Compound, Symmetry, Functional, Volume [Å3/atom], experiment
BaSe, Pm-3m, DFT (r2SCAN), 31, BaSe (Fm-3m): volume = 35.94 Å³/atom (diffraction)
TaPtSi, P21/m, DFT (r2SCAN), 15, -
orthorhombic V4Ag3CuO12, "Immm, No. 71", DFT-PBEsol, 10, -
VHf2Se6, P-31m, rVV10, 24, -
monoclinic TaCu2LiSeS3, "Cm, No. 8", hybrid DFT (HSE06), 24, -
Pd4BiAs3, Imm2, DFT (r2SCAN), 18, -
monoclinic In2Ag2Au7, "C2/m, No. 12", DFT-PBEsol, 19, -
hexagonal Al2GaAs3, "P63mc, No. 186", DFT (r2SCAN), 23, -
monoclinic Al5Co2Rh2Ru, "P2/m, No. 10", DFT-PBEsol, 12, -
monoclinic ZnHgSTe, "Cm, No. 8", DFT-PBEsol, 26, -
monoclinic La5NO2Se4, "C2/m, No. 12", SevenNet-0 (machine-learned potential), 24, -
InGa2TeSSe, Cm, r²SCAN+D3(BJ), 28, -
Rh2Ni2AsP, P4mm, DFT (LDA), 12, -
trigonal Ag3Rh2Mg4, "P-3m1, No. 164", DFT-PBEsol, 16, -
orthorhombic AgAuSr, "Pnma, No. 62", DFT (r2SCAN), 25, -
rhombohedral TiNa2TeO6, "R3, No. 146", hybrid DFT (HSE06), 12, -
hexagonal Al3PdCa3Ge2, "P-62m, No. 189", hybrid DFT (HSE06), 20, -
LaAlSi2, P-3m1, DFT-PBEsol, 21, volume = 21.80 Å³/atom (diffraction)
tetragonal CaSr8, "I4/mmm, No. 139", DFT-PBEsol, 51, -
2H-BaNiO3, P63/mmc, MACE-MPA-0+D3(BJ) (machine-learned potential), 13, volume = 13.20 Å³/atom (diffraction)
cubic Sn4Au3AgSb4, "P-43m, No. 215", MACE-MPA-0 (machine-learned potential), 27, -
monoclinic Nb9Ta2, "C2/m, No. 12", DFT (r2SCAN), 18, -
Hf4Ta4Ga3Si, P2, PET-OMat-S (machine-learned potential), 18, -
tetragonal PdCs2H2, "I4/mmm, No. 139", MACE-MPA-0 (machine-learned potential), 28, -
Na2US3, C2/m, MACE-MPA-0 (machine-learned potential), 23, -
monoclinic Ni2Zr3Si4, "C2/m, No. 12", DFT-PBEsol, 15, -
tetragonal W8Nb, "I4/mmm, No. 139", PET-OMat-S (machine-learned potential), 16, -
tetragonal In2Ni2Co2ZrHf, "P-4m2, No. 115", SevenNet-l3i5 (machine-learned potential), 16, -
orthorhombic Ga3NP2, "Imm2, No. 44", DFT-PBEsol, 17, -
monoclinic AgSrO2, "C2/m, No. 12", SevenNet-l3i5 (machine-learned potential), 16, -
orthorhombic In2GaN3, "Imm2, No. 44", DFT (r2SCAN), 14, -
Cu2HfSe2Te, C2/m, DFT (r2SCAN), 23, -